Calculated properties

Within GGA-PBEsol, monoclinic PbSnBeSe₃ in P2₁/m, monoclinic is found to have a cell volume per atom of 25.8 Å³ per atom.
Within GGA-PBEsol, NiAs-type niobium(II) sulfide in P6₃/mmc, hexagonal (-2.25% [11-20] uniaxial strain) is found to have a cell volume per atom of 15.0 Å³ per atom. As measured, unstrained NbS (P63/mmc) has a volume of 15.42 Å³/atom (diffraction).
Within optB86b-vdW, trigonal TiTaSTe₃ in P3m1, trigonal is found to have a calculated electronic band gap of 0.00 eV.
Within GGA-PBEsol, trigonal Cr₃NbTi₂N₆ in P3m1, trigonal is found to have a heat of formation of -1.12 eV atom⁻¹.
Within SevenNet-l3i5+D3(BJ) (machine-learned potential), trigonal Mg₂Ga₂O₂Se₃ in P-3m1, trigonal is found to have a frequency of the lowest Γ-point optical mode (negative values denote imaginary frequencies) of 29.97 cm⁻¹.
orthorhombic MgZn₅S₆ in C222, orthorhombic (-3% [001] uniaxial strain) was studied in HSE, where its calculated electronic band gap equals 3.47 eV.
Within r²SCAN, tetragonal Ti₅RuFe₄ in P4/mmm, tetragonal (+0.8% [110] uniaxial strain) is found to have a cell volume per atom of 13.1 Å³ per atom.
Within vdW-DF2, ZrSiC2 in P-4m2 is found to have a cell volume per atom of 14.1 Å³ per atom.
Within CHGNet 0.3.0 (machine-learned potential), A15 trivanadium silicide in Pm-3n, cubic (+1% [110] uniaxial strain) is found to have a strain energy of 0.491 meV/atom and a uniaxial stress (tension positive) of 1.385 GPa.
Within GGA-PBEsol, cubic TiCoPtAl in F-43m, cubic (+1.2% [001] uniaxial strain) is found to have an atomic orbital magnetic moment (most magnetic element) of 0.024 μB, a strain energy of -0.270 meV/atom and a uniaxial stress (tension positive) of -0.714 GPa.
Within HSE, rhombohedral MgPd₄O₈ in R-3m, rhombohedral (applied [11-20]–[1-100] shear of +2.4%) (remark: doubtful) is found to have a calculated smallest valence-to-conduction band gap at the same k-point of 1.352 eV.
K2MgPbI6 in Fm-3m was studied in LDA, where its calculated smallest valence-to-conduction band gap at the same k-point equals 1.958 eV.